DFT results

6H-BaTiO3, ε_[1-100] = -2%, uniaxial | PET-MAD-S 1.6 (machine-learned potential) | E_strain: 3.915 meV atom⁻¹ | uniaxial tensile stress (negative in compression): -4.833 GPa
ordered Ta0.2Nb0.8N [P-6m2, #187] | DFT (PBEsol) (remark: without LO-TO splitting) | highest Γ-point phonon frequency: 622 cm⁻¹
SiS2-type BeCl2, under biaxial strain of +3.6% in the (001) plane, other dimensions fixed | DFT-LDA | conduction-band effective mass: 0.64 mₑ
corundum-type Ga2O3, ε_biax = +1.2% in the (0001) plane | DFT (PBEsol) (remark: without LO-TO splitting) | highest Γ-point phonon frequency: 655 cm⁻¹ [experimental value: Ga2O3 (corundum, R-3c): highest zone-centre phonon 686.7 cm⁻¹ (film, Raman scattering)]
alpha-Sr3P2O8 [R-3m], +1% uniaxial strain along [11-20] | DFT-LDA | computed bandgap: 5.40 eV
BaPbO3 [Imma], -0.5% uniaxial strain along [100] | HSE06@PBE | computed Eg^dir: 0.501 eV
ordered AlTa0.5Nb0.5O4 [Cm, #8], under biaxial strain of +2% in the (010) plane, other dimensions fixed | DFT (PBE) | mean nearest-neighbour distance: 1.895 angstrom | shortest center-to-vertex distance in the O coordination polyhedron: 1.810 angstrom | distance from O to its farthest first-shell neighbor: 2.240 angstrom
SrHfCu10 [P6/mmm, #191], ε_biax = -0.75% in the (10-10) plane | DFT (PBEsol) | c: 7.998 angstrom | calculated density: 8.878 g/cc | mean nearest-neighbour distance: 2.502 angstrom | shortest center-to-vertex distance in the Hf coordination polyhedron: 2.835 angstrom | distance from Hf to its farthest first-shell neighbor: 3.158 angstrom
PtPdNi2 [R3m] | EAM (force field) | elastic stiffness coefficient c44: 52.79 GPa | Poisson's ratio (Voigt–Reuss–Hill average): 0.359 | vL (polycrystal): 4.445 km s⁻¹ | S-wave velocity of the polycrystalline material: 2.084 km s⁻¹ | Debye characteristic temperature from elastic data: 297.1 K
CuSbPCl [P3m1, #156] | optB88-vdW | V/N: 21.7 Å^3/atom
w-BN [P63mc] | SevenNet-0 (machine-learned potential) | lowest ω_opt(Γ) (< 0 if imaginary): 431.7 cm⁻¹
β-Sn3N4 | PET-OMat-S (machine-learned potential) | bulk modulus B: 110 GPa [experimental value: Sn3N4 (Fd-3m): bulk modulus 158 GPa (powder, high-pressure X-ray diffraction in argon)]
ordered ZrW0.5Mo0.5N2 [Cm, #8] | PET-OMAD-S (machine-learned potential) | lowest ω_opt(Γ) (< 0 if imaginary): 141.3 cm⁻¹
wurtzite ZnSe [P63mc], -2% biaxial strain in the (0001) plane | DFT (PBE) | cell parameter a: 3.969 angstrom | c: 6.728 angstrom | calculated density: 5.223 g/cc | mean nearest-neighbour distance: 2.456 angstrom | shortest center-to-vertex distance in the Zn coordination polyhedron: 2.456 angstrom | distance from Zn to its farthest first-shell neighbor: 2.481 angstrom [experimental value: unstrained ZnSe (wurtzite, P63mc): a = 3.996 Å (298 K), density 5.26 g/cm³ (300 K)]
GeBi3InSe7 [P3m1] | DFT-LDA | mh* (harmonic average over directions): 0.481 mₑ
trigonal Te [P3121, #152], ε_biax = -2% in the (0001) plane | PBE+D4 | E_strain: 3.857 meV atom⁻¹ | mean in-plane stress σ∥ (positive = tensile): -0.997 GPa
ordered InSe0.5S0.5 [Pmn21, #31], ε_biax = -1.6% in the (001) plane | MACE-MPA-0 (machine-learned potential) | E_strain: 1.794 meV atom⁻¹ | mean in-plane stress σ∥ (positive = tensile): -0.693 GPa
PdNi3SiGe3 [Pm, #6], under +3.38% shear between [001] and [010] | DFT (r2SCAN) | density of states N(E) averaged over approximately EF ± 0.2 eV: 0.292 states/eV per atom
ordered In0.5Ga0.5Te [P63mc, #186] | r²SCAN+rVV10 (remark: doubtful: it includes the strain energy of another functional's geometry) | E_form: -0.40 eV/atom
ZrWMo4N6 [P3m1, #156], uniaxial [1-100] strain of +3%, laterally clamped | DFT (PBEsol) | density of states N(E) averaged over approximately EF ± 0.4 eV: 0.433 states/eV per atom | E_strain: 15.21 meV atom⁻¹ | uniaxial tensile stress (negative in compression): 15.95 GPa
SrPbTi2O6 [Pmn21, #31] | DFT (r2SCAN) | computed bandgap: 2.57 eV [experimental value: Pb0.5Sr0.5TiO3 (alloy): optical gap 3.55 eV (film)]
Tl2Ga2SeTe3 [Fmm2], +1% biaxial strain in the (100) plane | DFT-LDA | V/N: 28.4 Å^3/atom
ordered SnHf0.5Ti0.5O3 [I4mm, #107] | DFT (r2SCAN) | computed Eg^dir: 2.481 eV
NiAs-type NiBi | DFT (PBE) | density of states N(E) averaged over approximately EF ± 0.2 eV: 0.628 states/eV per atom | Fermi-surface average of vF: 6.260 10⁵ m/s